{"formula": "Al2PAs", "sg": "R3m", "xc": "PBEsol", "C33 [GPa]": 153.2, "C44 [GPa]": 37.45, "Poisson's ratio (Voigt–Reuss–Hill average)": 0.272, "Vickers hardness predicted by an empirical model [GPa]": 6.423, "longitudinal acoustic velocity (polycrystalline average) [km s⁻¹]": 6.654, "transverse acoustic velocity v_T in polycrystalline form [km s⁻¹]": 3.722}
{"formula": "W2TiRuIr4", "sg": "Pmm2, orthorhombic", "case": "1 + 1 superlattice", "xc": "rSCAN", "calculated band gap [eV]": 0.00}
{"formula": "Co4AgAuZn2", "sg": "P2/m, monoclinic", "case": "1 + 1 superlattice", "xc": "PET-OMat-S (machine-learned potential)", "formation energy from the elements [eV atom⁻¹]": 0.18}
{"formula": "NbS2 (niobium disulfide)", "case": "two-dimensional structure, two layers, turned 180°, S over a hollow", "xc": "PBE+D3(BJ)", "lattice parameter a [Å]": 3.304, "average nearest-neighbour interatomic distance [Å]": 2.466, "distance between the outermost atomic planes [Å]": 8.950, "distance between the centres of the two layers [Å]": 5.810}
{"formula": "In6PNAs4", "sg": "Pmm2", "case": "1 + 1 superlattice", "xc": "r2SCAN", "remark": "doubtful: it includes the strain energy of another functional's geometry", "formation energy from the elements [eV atom⁻¹]": -0.27}
{"formula": "Fe2CoPt3NiRh", "sg": "Pm", "case": "2 + 2 superlattice", "xc": "PBE", "atomic volume [Å^3/atom]": 13.5}
{"formula": "MoTe2", "case": "sheet", "xc": "optB86b-vdW", "calculated band gap [eV]": 1.10}
{"formula": "GeSe2 (germanium diselenide)", "case": "two-dimensional structure, two layers, turned 180°, Se over Se", "xc": "PBE", "electron work function [eV]": 5.51}
{"formula": "sinoite (disilicon dinitride oxide)", "xc": "PBE", "atomic volume [Å^3/atom]": 12.3, "measured": "volume = 11.82 Å³/atom (diffraction)"}
{"formula": "SbBiSeTe2", "case": "two-dimensional structure, two layers, parallel, Te over Se", "xc": "PBE+D3", "adhesion energy between the two layers [J/m²]": 0.353}
{"formula": "ZnPbHg2S2Te2", "sg": "P3m1", "case": "1 + 1 superlattice", "xc": "r2SCAN", "remark": "doubtful: the gap is so narrow that the bands may be inverted", "average electron effective mass [mₑ]": 0.07}
{"formula": "MnCoPt3Ni3", "sg": "Pmmm, orthorhombic", "case": "2 + 2 superlattice", "xc": "revPBE", "density of states N(E) averaged over approximately E_F ± 0.4 eV [states/eV per atom]": 1.095, "spin polarization near the Fermi level [%]": -35.17, "largest on-site spin moment [Bohr magnetons]": 3.560}
{"formula": "Fe2Co2PdPtNi2", "sg": "R3m, rhombohedral", "case": "2 + 2 superlattice", "xc": "PET-OMat-S (machine-learned potential)", "formation energy from the elements [eV atom⁻¹]": 0.03}
{"formula": "Co2Pd2Si3Ge", "sg": "Pm", "xc": "PBE", "atomic volume [Å^3/atom]": 13.8}
{"formula": "Na2Mg2SbAs", "sg": "Pccm, orthorhombic", "case": "2 + 2 superlattice", "xc": "PBEsol", "average electron effective mass [mₑ]": 0.12}
{"formula": "TiS2 (titanium disulfide)", "case": "two-dimensional structure, two layers, turned 180°, S over Ti", "xc": "vdW-DF2", "ionization potential [eV]": 6.16}